Calculated properties

crystal; symmetry; case; theory; result; experiment
CN2Ta2Ti; Ama2; -; SevenNet-l3i5 (machine-learned potential); frequency of the lowest Γ-point optical mode (negative values denote imaginary frequencies) 102.3 cm⁻¹; -
F2OSc2Se; R-3m; -; DFT-r2SCAN; frequency of the lowest Γ-point optical mode (negative values denote imaginary frequencies) 84.12 cm⁻¹; -
AlGaRu; Pmmm; -; DFT-PBEsol; "frequency of the lowest Γ-point optical mode (negative values denote imaginary frequencies) 150.4 cm⁻¹; electron-phonon mass enhancement parameter λ 0.353; 300 K electron mean free path 12.91 nm"; -
AgBiOTe; P4/nmm; +0.75% shear strain between [001] and [110]; DFT-PBEsol; frequency of the lowest Γ-point optical mode (negative values denote imaginary frequencies) 41.37 cm⁻¹; -
AlN3Sc2; C2/m; +2.25% shear strain between [010] and [100]; PET-MAD-S 1.6 (machine-learned potential); frequency of the lowest Γ-point optical mode (negative values denote imaginary frequencies) 83.88 cm⁻¹; -
ClGeH3; Cmc21; at 4.5 GPa; HSE06+D3; frequency of the lowest Γ-point optical mode (negative values denote imaginary frequencies) 67.84 cm⁻¹; -
Al2InNi3; P4/mmm; -; DFT-PBEsol; "frequency of the lowest Γ-point optical mode (negative values denote imaginary frequencies) 105.5 cm⁻¹; ρph(300 K) in the ab plane 6.141 μΩ-cm; 300 K lattice-scattering resistivity along c 7.913 μΩ-cm; electron-phonon mass enhancement parameter λ 0.247; 300 K electron mean free path 17.51 nm"; -
ZrTiCu; P4/mmm; -; DFT-HSE06; frequency of the lowest Γ-point optical mode (negative values denote imaginary frequencies) 89.82 cm⁻¹; -
CMgO3; P321; -2% uniaxial strain along [0001]; DFT-PBEsol; "frequency of the lowest Γ-point optical mode (negative values denote imaginary frequencies) 129.1 cm⁻¹; average κL at room temperature 9.807 W/(m K); basal-plane (⊥ c) lattice thermal conductivity at room temperature 10.27 W/(m K); lattice thermal conductivity parallel to c (300 K) 8.884 W/(m K); directionally averaged lattice thermal conductivity at room temperature without isotope scattering 9.911 W/(m K)"; "CMgO3 (R-3c): thermal conductivity = 7.95 W/(m K) (polycrystal, 99% dense, 308 K, measured on a machined disk); unstrained CMgO3 (magnesite, R-3c): thermal conductivity = 5.84 W/(m K) (293 K), thermal conductivity = 5.82 W/(m K) (298 K, natural)"
AsB2P; P-4m2; -; DFT-PBEsol; frequency of the lowest Γ-point optical mode (negative values denote imaginary frequencies) 245.5 cm⁻¹; -
CdLi2Se3SiTe; Cm; -; DFT-r2SCAN; frequency of the lowest Γ-point optical mode (negative values denote imaginary frequencies) 50.16 cm⁻¹; -
Al4NbZr; F-43m; -0.5% biaxial strain in the (001) plane; DFT-HSE06; frequency of the lowest Γ-point optical mode (negative values denote imaginary frequencies) 142.6 cm⁻¹; -
CoPd7; Fm-3m; -; DFT-PBEsol; frequency of the lowest Γ-point optical mode (negative values denote imaginary frequencies) 78.81 cm⁻¹; -
F6NiSn; R-3; at 2.5 GPa; DFT-HSE06; frequency of the lowest Γ-point optical mode (negative values denote imaginary frequencies) 140.3 cm⁻¹; -
L12 AgPt3; -; +1.6% biaxial strain in the (001) plane; DFT-r2SCAN; frequency of the lowest Γ-point optical mode (negative values denote imaginary frequencies) 107.5 cm⁻¹; -
ScIn3AlN5; R3m; +3% uniaxial strain along [1-100], other dimensions held; SevenNet-l3i5 (machine-learned potential); frequency of the lowest Γ-point optical mode (negative values denote imaginary frequencies) 55.19 cm⁻¹; -
CsLiMgO2; C2/m; -; MACE-MPA-0 (machine-learned potential); frequency of the lowest Γ-point optical mode (negative values denote imaginary frequencies) 34.52 cm⁻¹; -
ordered In1.5Ga0.5Se3; R3; on the lattice of In3GaS6; DFT-PBEsol; frequency of the lowest Γ-point optical mode (negative values denote imaginary frequencies) 37.37 cm⁻¹; -
BiIrTi6; Pm-3; +1.5% biaxial strain in the (001) plane; DFT-PBEsol; frequency of the lowest Γ-point optical mode (negative values denote imaginary frequencies) 90.34 cm⁻¹; -
Ru7Ir; Cmm2; -; GFN1-xTB (tight binding); frequency of the lowest Γ-point optical mode (negative values denote imaginary frequencies) 94.14 cm⁻¹; -
AlSe4W; C2/m; -; DFT-PBEsol; frequency of the lowest Γ-point optical mode (negative values denote imaginary frequencies) 54.57 cm⁻¹; -
InSb3SeTe5; Pm; -; PET-OMat-S+D3(BJ) (machine-learned potential); frequency of the lowest Γ-point optical mode (negative values denote imaginary frequencies) 42.61 cm⁻¹; -
LaYAgZn; P4mm; -; DFT-PBEsol; frequency of the lowest Γ-point optical mode (negative values denote imaginary frequencies) 76.29 cm⁻¹; -
Au2CuGa3Sn3Zr3; P-1; -1% biaxial strain in the (010) plane; PET-MAD-S 1.6 (machine-learned potential); frequency of the lowest Γ-point optical mode (negative values denote imaginary frequencies) 36.93 cm⁻¹; -
Cl6Fr2KY; Fm-3m; -; DFT-PBEsol; "frequency of the lowest Γ-point optical mode (negative values denote imaginary frequencies) -37.81 cm⁻¹; direction-averaged optical dielectric constant 2.753; long-wavelength index of refraction (isotropic average) 1.659; birefringence (ne − no) 0.000"; -
ordered RuGe0.25Si0.75; R3; -; BEEF-vdW; frequency of the lowest Γ-point optical mode (negative values denote imaginary frequencies) 145.2 cm⁻¹; -
Mg3NCl2I; Pm; -; rVV10; frequency of the lowest Γ-point optical mode (negative values denote imaginary frequencies) 59.72 cm⁻¹; -
Kr; P63/mmc; at 1 GPa; r2SCAN+D3(BJ); frequency of the lowest Γ-point optical mode (negative values denote imaginary frequencies) 35.04 cm⁻¹; -
CsRbLa2O4; P-6m2; +3% biaxial strain in the (0001) plane, other dimensions held; r2SCAN+D3(BJ); "frequency of the lowest Γ-point optical mode (negative values denote imaginary frequencies) 32.20 cm⁻¹; direction-averaged optical dielectric constant 3.678; long-wavelength index of refraction (isotropic average) 1.918; birefringence (ne − no) -0.129"; -
beta-Sn; I41/amd; -2.4% uniaxial strain along [100]; PET-OMat-S (machine-learned potential); frequency of the lowest Γ-point optical mode (negative values denote imaginary frequencies) 56.69 cm⁻¹; -
SrWS4; I41/a; -; DFT-PBEsol; frequency of the lowest Γ-point optical mode (negative values denote imaginary frequencies) 20.57 cm⁻¹; -
RuTi2Zn; P4/mmm; +2% uniaxial strain along [001], other dimensions held; DFT-HSE06; frequency of the lowest Γ-point optical mode (negative values denote imaginary frequencies) 150.4 cm⁻¹; -